DFT results

With PBEsol, we obtain for cubic ordered Sn0.375Si0.125Ge0.5 (#215) a volume of 26.6 Å³/atom.
With rev-vdW-DF2, we obtain for monoclinic K4P3Br3 (#8) an electron effective mass of 1.08 m_e.
With PBE, we obtain for cubic perovskite ZrPbO3 a Poisson's ratio (Hill average) of 0.286, a longitudinal speed of sound in a polycrystal of 5.764 km/s, a transverse speed of sound in a polycrystal of 3.154 km/s and an elastic Debye temperature of 427.9 K.
Calculations on orthorhombic NiGe (#62) with MACE-MPA-0 (machine-learned potential) yield a volume of 13.7 Å³/atom. Measurements on it find a volume of 13.40 Å³/atom (diffraction).
Calculations on orthorhombic W3Nb (#65) with WC yield a density of states within about 0.2 eV of the Fermi level of 0.396 states/eV per atom and a mean Fermi velocity of 7.425 10⁵ m/s.
Calculations on tetragonal Al2LuLaO6 (#121) (-2% [110] uniaxial strain) with PBE yield an electron effective mass of 0.73 m_e.
Calculations on tetragonal AgYTe2 (#113) (+1% [110] uniaxial strain) with PBEsol yield a volume of 28.3 Å³/atom.
Calculations on monoclinic ordered Mg0.125Cd0.875Se0.375Te0.625 (#8) with PET-OMAD-S (machine-learned potential) yield a lowest optical phonon at the zone centre (negative if imaginary) of 26.08 cm⁻¹.